First-principles data

Compound  Symmetry  System  expt.  Theory  Remark  Result
L21 VRu2Si  -  at 2.5 GPa  -  r²SCAN-L  not the ground state  calculated band gap Eg 0.00 eV
SrSnN2  I-42d  -  -  HSE06 hybrid DFT  without LO-TO splitting  ω_max(Γ) 698 cm⁻¹
ZnCN2  R-3m  -  -  r2SCAN meta-GGA  -  maximum phonon frequency at Γ (simulation cell) 2074 cm⁻¹
Hg2CuTi-type Ti2CoGa  -  -  -  DFT (PBEsol)  -  density of electronic states g(E) within roughly 0.2 eV on either side of the Fermi level 0.897 states/eV per atom; average band velocity magnitude at EF 1.493 10⁵ m/s; spin polarization around the Fermi energy 97.87 %; maximum site-projected spin moment 1.096 μB
Hf3ZrN2  Amm2  -  -  mBEEF  -  average volume per atom 15.2 Å³ per atom
CrVCoSi  F-43m, #216  -  -  r2SCAN meta-GGA  -  polycrystalline longitudinal sound velocity 7.892 km s⁻¹; polycrystalline shear wave velocity 4.437 km s⁻¹; Debye temperature ΘD from the average sound velocity 656.3 K
TaMoZnPt  Pmmm, #47  -  -  DFT (PBEsol)  -  polycrystalline Poisson's ratio ν (Hill average) 0.353; polycrystalline longitudinal sound velocity 4.720 km s⁻¹; polycrystalline shear wave velocity 2.252 km s⁻¹; Debye temperature ΘD from the average sound velocity 304.7 K
In3GaP3As  Amm2, #38  +3% biaxial strain in the (001) plane, other dimensions held  -  HSE06 hybrid DFT  -  lowest zone-centre optic mode frequency (negative when imaginary) 58.73 cm⁻¹
zinc metasilicate  P-1, #2  -  ZnSiO3 (C2/c): volume 11.05 Å³/atom (diffraction)  r2SCAN meta-GGA  -  average volume per atom 12.4 Å³ per atom
Sc2PbTiO6  R3, #146  +2.4% biaxial strain in the (0001) plane  -  r2SCAN meta-GGA  -  ε(0) 35.9
HgTl2PbCl4  C2/m, #12  -3% biaxial strain in the (100) plane, other dimensions held  -  r2SCAN meta-GGA  -  strain energy per atom 9.406 meV atom⁻¹; mean in-plane normal stress in the tension-positive convention -1.764 GPa
InZnRhO4  Imma, #74  -  -  HSE06 hybrid DFT  -  calculated band gap Eg 2.61 eV
MoRh2Cu  I4/mmm, #139  -  -  DFT (PBEsol)  -  heat of formation -0.13 eV/atom
Ba2RuAlO6  Fm-3m, #225  -  -  SevenNet-l3i5 (machine-learned potential)  not the ground state  bulk modulus B 159 GPa
GeS  Cmc21  -  GeS (Pnma): smallest direct gap 1.6 eV (single crystal, room-temperature absorption)  PBE0  -  calculated smallest direct gap 2.237 eV
MnPt4  I4/m, #87  -  -  WC  not the ground state  net magnetization 0.85 μB/atom